crystal, symmetry, system, functional, remark, result, observed
Ti4O5, I4/m, "(100)-plane biaxial strain: +2%, cell clamped out of plane", PBEsol+DMFT, -, maximum PM-phase persistent d-shell moment 0.227 μB; largest instantaneous d-shell magnetic moment 1.448 μB; quasiparticle mass enhancement factor m*/mb 1.407, -
iron distannide, Fddd, -, PET-OMat-S (machine-learned potential), without LO-TO splitting, highest phonon wavenumber at q = 0 (without LO–TO splitting) 214 cm⁻¹, -
Mn5Si3, P6_3/mcm, -1% (0001) biaxial strain, PBEsol, -, E(ε) − E(0) 3.943 meV atom⁻¹; mean in-plane stress σ∥ (positive = tensile) -5.391 GPa, -
TaNbC2, C2/m, -, PBEsol, -, calculated electronic band gap 0.00 eV, -
RuNi2Pt2Pd, P4/mmm, -2% (001) biaxial strain, HSE06, -, density of electronic states g(E) within roughly 0.2 eV on either side of the Fermi level 0.484 states/eV per atom; spin polarisation in the vicinity of the Fermi level -17.24 %; maximum local spin moment 1.225 μB, -
tungsten digermanide, I4/mmm, -, BEEF-vdW, -, density of electronic states g(E) within roughly 0.2 eV on either side of the Fermi level 0.303 states/eV per atom; avg. Fermi velocity vF 4.489 10⁵ m/s; relative total energy (P6222 phase taken as zero) -85.18 meV atom⁻¹, -
ordered MgSe0.5S0.25Te0.25, I-42m, -, PET-OMat-S (machine-learned potential), without LO-TO splitting, highest phonon wavenumber at q = 0 (without LO–TO splitting) 307 cm⁻¹, -
La2Fe2O3S2, I4/mmm, FM, r²SCAN, -, density of electronic states g(E) within roughly 0.2 eV on either side of the Fermi level 0.234 states/eV per atom; spin polarisation in the vicinity of the Fermi level -99.99 %; maximum local spin moment 3.320 μB, "La2Fe2O3S2 (anti-Sr2MnO2Mn2Sb2 type, tetragonal, I4/mmm): ordered moment 3.3 μB (for Fe, 1.8 K, neutron powder diffraction)"
ordered HgS0.5Se0.25Te0.25, I-42m, -, MS0, -, E_f -0.18 eV/atom, -
TiIr, P4/mmm, -0.8% uniaxial strain along [001], r²SCAN, -, density of electronic states g(E) within roughly 0.2 eV on either side of the Fermi level 0.886 states/eV per atom; avg. Fermi velocity vF 4.446 10⁵ m/s; uniaxial stress (tension positive) -1.780 GPa, -
MgHg2S3, Cc, -, revTPSS, -, calculated electronic band gap 0.80 eV, -
Sc2CoAl, P4/mmm, keeping the Sc2CoIn lattice, HISS, -, density of electronic states g(E) within roughly 0.2 eV on either side of the Fermi level 0.318 states/eV per atom; spin polarisation in the vicinity of the Fermi level -6.95 %; maximum local spin moment 1.750 μB, -
gold(I) iodide, Cmcm, -, PET-OMat-S+D3(BJ) (machine-learned potential), -, E_f -0.16 eV/atom, AuI (P42/ncm): formation enthalpy 0 eV/atom (298 K)
silicon monotelluride, Cmc2_1, +1.5% [001] uniaxial strain, TASK, doubtful, electron effective mass 0.54 m₀, -
Pd20AgAu3, I4/mmm, +0.8% [110] uniaxial strain, HSE06, -, calculated electronic band gap 0.00 eV, -
HgGaSe2, I4/mcm, under 4 GPa pressure, PET-MAD-S 1.6 (machine-learned potential), -, cell volume per atom 22.1 A^3/atom, -